| formula | symmetry | method | remark | theoretical band gap [eV] | experiment |
|---|---|---|---|---|---|
| Mo11OsSi24 | P1 | HSE | - | 0.34 | - |
| Gd12Nb3VO28 | C2/m | HSE | - | 3.06 | - |
| ZrPdSn | F-43m | vdW-DF3-opt2 | - | 0.48 | - |
| Ca3BO3As | #194 | r²SCAN+rVV10 | - | 2.85 | - |
| MgGeBr4 | #166 | HSE | - | 3.17 | - |
| SnRu3Co | #8 | r²SCAN | - | 0.00 | - |
| CaSe3 | P-421m | HSE | - | 1.84 | - |
| Ga2Li2GeS6 | #43 | HSE | - | 3.73 | band gap = 3.65 eV |
| Ag2TlNa3O6 | #12 | DD-RSH-CAM with spin-orbit coupling | - | 2.72 | - |
| chalcopyrite AlAgSe2 | - | HSE | - | 2.34 | band gap = 2.55 eV (chalcopyrite) |
| AlIn2N3 | #36 | HSE | - | 1.76 | - |
| Au2SiO3 | #19 | r²SCAN | - | 1.04 | - |
| Ti2Fe3Ir | P63/mmc | r²SCAN | - | 0.00 | - |
| Sn2Ag7Li3 | #69 | r²SCAN | - | 0.00 | - |
| stannite InZn2CuS4 | - | HSE | - | 2.05 | - |
| LuCaNaF6 | #143 | HSEsol | - | 9.79 | - |
| MoSr16Si7O32 | #1 | r²SCAN0 | - | 4.18 | - |
| Sn3Zn2O8 | #186 | HSE | - | 3.24 | - |
| Bi2AsS2 | #12 | HSE | - | 0.70 | - |
| Hf5ScN4 | #12 | LDA | - | 0.00 | - |
| PdCaO2 | #12 | HSE | - | 2.67 | - |
| Rh7Mn6La2SbO24 | #2 | HSE | - | 0.56 | - |
| ordered InSb0.25P0.75 | #38 | HSE | - | 0.30 | - |
| MgBa2As2 | #72 | HSE | - | 1.27 | - |
| V16Bi15SbO64 | #119 | HSE | - | 3.51 | - |
| TiS2 | #166 | HSE | - | 0.65 | TiS2 (P-3m1): band gap = 0.3 eV (give or take 0.1, an indirect gap, at an unstated temperature, by angle-resolved photoemission, on a nearly stoichiometric sample) |
| Nb3KO8 | #63 | HSE | - | 4.21 | optical gap = 3.06 eV (solid-state synthesis, photocatalyst powder) |
| CaSrN | #160 | r²SCAN | - | 0.00 | - |
| cinnabar-type HgO | - | DD-r²SCANH with spin-orbit coupling | - | 2.78 | HgO (Pnma): band gap = 2.19 eV (photoconductivity) |
| Na2Hg2Se3 | C2/c | DD-RSH-CAM with spin-orbit coupling | - | 1.48 | - |
| Ta2Mo2O11 | R-3m | HSE | - | 4.06 | - |
| CoSmC2 | #9 | r²SCAN+rVV10 | 4f levels left out | 0.00 | - |